DFT (r2SCAN) run on tetragonal pentamolybdenum trisilicide (I4/mcm) finished: formation energy = -0.4 eV/atom; vs expt.: formation enthalpy -66 kcal/mol (298 K)
DFT (LDA) run on cubic magnesium silicide finished: formation energy = -0.2 eV/atom; vs expt.: formation enthalpy -0.23 eV/atom
DFT-PBEsol run on K2CuIn3Se6 (C2/c) finished: formation energy = -0.7 eV/atom
optB86b-vdW run on rutile-type manganese(II) fluoride finished: formation energy = -2.4 eV/atom; vs expt.: formation enthalpy -795.5 kJ/mol (298 K)
rev-vdW-DF2 run on cubic potassium niobate finished: formation energy = -2.7 eV/atom; vs expt.: KNbO3 (orthorhombic perovskite, Amm2): formation enthalpy -1336 kJ/mol (powder, 298 K, oxide melt solution calorimetry with thermochemical cycle)
vdW-DF2 run on half-Heusler CoZrSb finished: formation energy = -0.6 eV/atom
DFT (r2SCAN) run on trigonal In3Pd2 (P-3m1) finished: formation energy = -0.6 eV/atom; vs expt.: formation enthalpy -285 kJ/mol, or -0.5908 eV/atom (300 K, high-temperature direct drop calorimetry)
vdW-DF2 run on orthorhombic potassium trihydrogen selenite (Pbcn) finished: formation energy = -1.1 eV/atom; vs expt.: formation enthalpy -1329.1 kJ/mol (polycrystal, 298.15 K, solution calorimetry)
r2SCAN+D3 run on antifluorite sodium selenide finished: formation energy = -1.3 eV/atom; vs expt.: formation enthalpy -343.2 kJ/mol
r2SCAN+D3 run on monoclinic PbAg7P3S12 (P2_1/c) finished: formation energy = -0.3 eV/atom
HSE06, corrected for spin-orbit coupling run on hexagonal sodium antimonide finished: formation energy = -0.5 eV/atom; vs expt.: formation enthalpy -0.53 eV/atom (298 K, thermochemical tables)
rev-vdW-DF2 run on Ni3Si (Pm-3m) finished: formation energy = -0.5 eV/atom; vs expt.: formation enthalpy -149 kJ/mol, or -0.386 eV/atom (298 K)
r2SCANh run on lorandite (TlAsS2) finished: formation energy = -0.3 eV/atom
rev-vdW-DF2 run on monoclinic lead metasilicate (P2/c) finished: formation energy = -2.3 eV/atom; vs expt.: formation enthalpy -273.83 kcal/mol (alamosite)
RPBE run on cubic boron antimonide finished: formation energy = 0.4 eV/atom
r2SCAN+D3 run on beta-barium orthotitanate finished: formation energy = -3.3 eV/atom; vs expt.: formation enthalpy -2243 kJ/mol
revPBE run on Ca3Fe2Si3O12 (Ia-3d) finished: formation energy = -2.4 eV/atom; vs expt.: formation enthalpy -1376.8 kcal/mol (andradite)
BLYP run on rhombohedral tungsten hexachloride (R-3) (remark: it relaxed far from the starting structure) finished: formation energy = -1.0 eV/atom; vs expt.: formation enthalpy -142 kcal/mol (298 K)
MS2 run on ScOs2 (P63/mmc) finished: formation energy = -0.3 eV/atom
r2SCAN0 run on triclinic NaSi3BO8 (P-1) finished: formation energy = -2.9 eV/atom
DFT (r2SCAN) run on rhombohedral sodium metaborate (R-3c) finished: formation energy = -2.4 eV/atom; vs expt.: formation enthalpy -976 kJ/mol (trigonal, 298 K)
rev-vdW-DF2 run on zinc blende cadmium telluride finished: formation energy = -0.4 eV/atom; vs expt.: formation enthalpy -103 kJ/mol, or -0.533 eV/atom (298 K)
DFT (r2SCAN) run on cubic Na3Si17 (Fd-3m) finished: formation energy = 0.0 eV/atom
B3LYP run on orthorhombic PbCsI2Br (Pnma) finished: formation energy = -1.3 eV/atom